First-principles data

With LDA, we obtain for Cd3SSeTe (space group P3m1) (+1.5% biaxial strain in the (0001) plane) a volume of 28.1 Å³ per atom. With LDA, we obtain for AgGaS2 (space group Pmn21) a volume of 20.7 Å³ per atom. When AgGaS2 (I-42d) is measured, the volume is 21.30 Å³/atom (diffraction). With LDA, we obtain for 2H-TaS2 a volume of 17.7 Å³ per atom. Experimentally, TaS2 (P63/mmc) has a volume of 19.18 Å³/atom (diffraction). With PET-OMat-S+D3(BJ) (machine-learned potential), we obtain for CdI2-type HfSe2 a volume of 24.3 Å³ per atom. With MACE-MPA-0 (machine-learned potential), we obtain for ordered Hf0.25Zr0.75O2 (space group I-42m) a volume of 11.7 Å³ per atom. Calculations on rocksalt CdTe with r²SCAN yield a volume of 28.2 Å³ per atom. Experiment gives CdTe (F-43m) a volume of 34.01 Å³/atom (diffraction). With BLYP, we obtain for cubic perovskite PbSnO3 a volume of 15.0 Å³ per atom. When PbSnO3 (Fd-3m) is measured, the volume is 15.39 Å³/atom (diffraction). With revPBE, we obtain for Ti3Sn (space group Pm-3m) a volume of 18.4 Å³ per atom.